Computed values

According to DFT-PBEsol, AgCa₂InTe₄ in I4̄2m has a volume per atom of 37.8 A^3/atom.
According to DFT (LDA), 2H-SnS2 in P-3m1 (+1.6% biaxial strain in the (10-10) plane, other dimensions held) (remark: without LO-TO splitting) has a highest Γ-point phonon frequency of 334 cm-1. Experimentally, unstrained SnS2 (P-3m1) has a highest zone-centre phonon of 339 cm⁻¹ (single crystal, room-temperature far-infrared reflectivity).
According to hybrid DFT (HSE06), GaGeV₄ in P4/mmm has a density of states within about 0.2 eV of the Fermi energy of 0.410 states/eV per atom, an arithmetic mean of the Voigt and Reuss shear moduli of 93.81 GPa, an isotropic Young's modulus in the Voigt–Reuss–Hill (VRH) scheme of 241.7 GPa, an elastic tensor component C11 of 285.7 GPa, an elastic tensor component C12 of 165.8 GPa and an elastic tensor component C13 of 121.4 GPa.
At the hybrid DFT (HSE06) level, Ba3SrCa4Sn4 in Pm shows a maximum zone-centre vibrational frequency of the computational cell of 175.3 cm-1 and a mixing energy relative to BaCaSn and SrCaSn in the Pnma structure of 2.397 meV/atom.
At the DFT (LDA) level, FrLuO₂ in P6₃/mmc shows an E_f of -2.90 eV atom⁻¹.
At the hybrid DFT (HSE06) level, BaP₄Ru₄Sr in Cmmm shows an E_f of -1.09 eV atom⁻¹.
According to DFT (r2SCAN), MgSeTe₂Zn₂ in Imm2 (+2.25% shear deformation between [100] and [010]) has a low-frequency dielectric constant of 9.2.
At the rVV10 level, S₄Sn₃Te₂ in P3m1 shows a volume per atom of 26.6 A^3/atom.
At the DFT-PBEsol level, Zr4O2SbS in P-6m2 shows an intrinsic resistivity at 300 K of 97.5 μΩ·cm.
According to hybrid DFT (HSE06), C₃Si₂Zr in Imm2 has an E_f of -0.10 eV atom⁻¹.
At the r²SCAN+SOC level, CaMg₅P₄ in P3̄m1 shows an E_f of -0.96 eV atom⁻¹.
At the HLE17 level, GeSi2 in Imma (-1% biaxial strain in the (001) plane) shows a calculated minimum direct band gap of 1.741 eV.
According to hybrid DFT (HSE06), AlOPS₃ in P1 has a volume per atom of 21.3 A^3/atom.
At the r²SCAN+SOC level, Br₆IrLiRb₂ in P3̄m1 shows an average electron effective mass of 1.05 m_0.
At the DFT-PBEsol level, Sr2MgMoO6 in P-1 shows an E_f of -2.73 eV atom⁻¹.
At the mBEEF level, Cd₅S₂Se₂Te₂Zn in Cm (remark: doubtful: it includes the strain energy of another functional's geometry) shows an E_f of -0.63 eV atom⁻¹.
At the DFT-PBEsol level, Ba₂Cu₃ in R3̄m shows an elastic tensor component C33 of 43.93 GPa, an elastic tensor component C44 of 19.79 GPa, a Drude plasma energy ħω_p averaged over directions of 3.487 eV, a Drude ħω_p (ab-plane component) of 3.365 eV, a c-axis Drude plasma frequency of 3.719 eV and a mean ρ0 × λ over crystal directions of 21.30 10⁻¹⁶ Ω m².
At the rev-vdW-DF2 level, Pd3Cu in Pm-3m (remark: doubtful) shows a mean magnitude of the group velocity on the Fermi surface of 3.161 10⁵ m/s.
At the PET-OMat-S (machine-learned potential) level, Cu6SnWSe4S4 in Imm2 (+1.6% biaxial strain in the (010) plane) shows a strain-induced change in total energy of 2.975 meV/atom and an avg. in-plane stress (+ = tension) of 1.369 GPa.
According to mBEEF, MgSbS2Br in C2/m has a volume per atom of 24.6 A^3/atom.
According to DFT (r2SCAN), Al₂Ga₃P₄Sb in R3m has a frequency of the lowest Γ-point optical mode (negative values denote imaginary frequencies) of 47.78 cm-1.
At the DFT-PBEsol level, ReRh₂ in Cmcm shows a density of states within about 0.2 eV of the Fermi energy of 0.629 states/eV per atom.
At the DFT-PBEsol level, Cd2HgS2Te in Imm2 (+3% biaxial strain in the (010) plane, other dimensions held) shows a frequency of the lowest Γ-point optical mode (negative values denote imaginary frequencies) of 32.80 cm-1.
At the DFT (r2SCAN) level, HfNbO₈SrV in Cm shows a maximum zone-centre vibrational frequency of the computational cell of 951.2 cm-1 and a mixing energy relative to SrHfV₂O₈ and SrHfNb₂O₈ in the C2/m structure of 5.430 meV/atom.